DFT results

TiNb3Co8 [P-4m2] | PW91 | calculated band gap: 0.00 eV
magnesium sulphide (MgS) [P63mc] | HSE06 | calculated band gap: 4.56 eV
AgCuCd [Imma], under uniaxial strain of -1.5% in the [001] direction | PBEsol | calculated band gap: 0.00 eV
carbon dioxide (CO2) [C2221] | PBE | calculated band gap: 6.92 eV
RuSe2 [Pa-3] | GLLB-SC | calculated band gap: 1.09 eV [experiment: band gap = 0.9 eV]
SrMgH4 [Cmc21], under 4 GPa pressure | HSE06@PBE | calculated band gap: 3.52 eV
SnSi5C6 [P3m1], ε = +3% along [11-20], all other strain components zero | PBE | calculated band gap: 0.57 eV
Sc5In2N7 [I4/mmm] | PBE | calculated band gap: 0.23 eV
BiPTe2 [P3m1] | r²SCAN+rVV10 (remark: doubtful: so small a gap may close between the k-points) | calculated band gap: 0.02 eV
Ti2N2ClBr [Pmm2] | HSE06 | calculated band gap: 1.54 eV
Pb8S7Se [P2/m], +1.5% biaxial strain in the (001) plane | HSE06 | calculated band gap: 0.76 eV
Hf2GeSiO8 [I-4m2], +3% shear deformation between [110] and [001] | HSE06@PBE | calculated band gap: 6.78 eV
TlAlF4 [P4/mmm] | LDA | calculated band gap: 3.98 eV
Sb2SSeTe [R3m], (0001) in-plane biaxial strain of -0.75% | PBE0@PBE | calculated band gap: 1.15 eV
W3Mo2CrN6 [C2/m], (001) in-plane biaxial strain of +1.2% | r²SCAN+rVV10 | calculated band gap: 0.00 eV
YCuAl [P-62m] | PBE | calculated band gap: 0.00 eV
hexagonal diamond Si [P63/mmc] | GW (G0W0 from PBE) | calculated band gap: 0.98 eV [experiment: band gap = 1.2 eV (4-layer polytype, optical transmission)]
Pt2Pd [P-3m1] | r2SCAN | calculated band gap: 0.00 eV
Ge2SSe3 [P3m1] | rev-vdW-DF2 | calculated band gap: 0.00 eV
Sc2VS4Cl2 [I4/mmm] | LAK | calculated band gap: 0.65 eV
NaLaZr2O6 [Amm2] | PBEsol | calculated band gap: 3.41 eV
TaMnFe [Amm2], ε = -3% along [100], all other strain components zero | PBEsol | calculated band gap: 0.00 eV
Ti2SiGeN4O2 [P1], (001) in-plane biaxial strain of +1% | GW (G0W0 from PBE) | calculated band gap: 4.26 eV
high quartz (silicon dioxide) | HSE06@PBE | calculated band gap: 7.45 eV [experiment: SiO2 (amorphous, fused silica): band gap = 9.0 eV (298 K)]
Hf2TiSe6, free-standing 2D crystal, -1% in-plane uniaxial strain perpendicular to the shortest lattice vector | LDA | calculated band gap: 0.00 eV
MgZn3O4 [Cm], (100) in-plane biaxial strain of -2.4% | HSE06@PBE | calculated band gap: 3.12 eV [experiment: Mg0.25Zn0.75O (alloy, wurtzite, P63mc): band gap = 3.8 eV (film, 300 K, optical absorption)]
manganese metagermanate (MnGeO3) [R3c], under 2.5 GPa pressure | r2SCAN (remark: not the ground state) | calculated band gap: 0.92 eV
CrCdTe2 [R3m], at the lattice parameters of CrMnTe2 | PBE | calculated band gap: 0.00 eV
sodium lutetium sulfide (NaLuS2) [R-3m] | PBE0@PBE | calculated band gap: 4.09 eV
ZrTiS2Se2 [P3m1], (0001) in-plane biaxial strain of -3% | LDA | calculated band gap: 0.00 eV
WMoSe4 [Pmma], +3% (100) biaxial strain, out-of-plane dimension fixed | HSE06@PBE | calculated band gap: 1.19 eV [experiment: Mo0.5W0.5Se2 (monolayer, P63/mmc): optical gap = 1.65 eV (monolayer, 12 K, photoluminescence)]
RhCu [R-3m], under 12 GPa pressure | LDA | calculated band gap: 0.00 eV